At the GFN1-xTB (tight binding) level, orthorhombic BN (space group No. 42) (under uniaxial strain of -2.4% in the [100] direction) (remark: without LO-TO splitting) shows a maximum zone-center phonon frequency (no LO-TO splitting) of 1320 cm-1. Experiment gives unstrained BN (hexagonal, AA' stacking, P63/mmc) a highest zone-centre phonon of 1366 cm⁻¹ (Raman spectroscopy).
At the MACE-MPA-0 (machine-learned potential) level, a sheet of Sb₂SeTe₂ (uniaxial Δa/a_0 = -0.5%, with a the shortest lattice vector) (remark: without LO-TO splitting) shows a maximum zone-center phonon frequency (no LO-TO splitting) of 188 cm-1.